{"compound": "WSSe", "space_group": "P-3m1", "method": "HSE06@PBE", "calculated lowest direct bandgap [eV]": 2.232, "lab value": "WSSe (alloy, P63/mmc): optical gap = 1.77 eV (1 layer, micro-photoluminescence peak)"}
{"compound": "InGaNSb", "space_group": "Pmm2", "method": "PBE", "density [g cm⁻³]": 6.119, "mean nearest-neighbor separation [angstrom]": 2.243, "unit-cell parameter a [angstrom]": 3.338, "cell length b [angstrom]": 4.274, "length of lattice vector c [angstrom]": 6.093, "average nearest-neighbor distance at the 4-coordinate N site [angstrom]": 2.149}
{"compound": "PtPdGeSi", "space_group": "Pmc21", "method": "PBE", "calculated electronic band gap [eV]": 0.0}
{"compound": "Sr2BiTaO6", "space_group": "Amm2", "system": "pressure: 4.5 GPa", "method": "PBEsol", "unit-cell parameter a [angstrom]": 8.049, "length of lattice vector c [angstrom]": 6.062, "density [g cm⁻³]": 7.223, "mean nearest-neighbor separation [angstrom]": 2.077, "shortest Bi–neighbor distance in the first coordination shell [angstrom]": 2.196, "ΔV/V [%]": -8.199}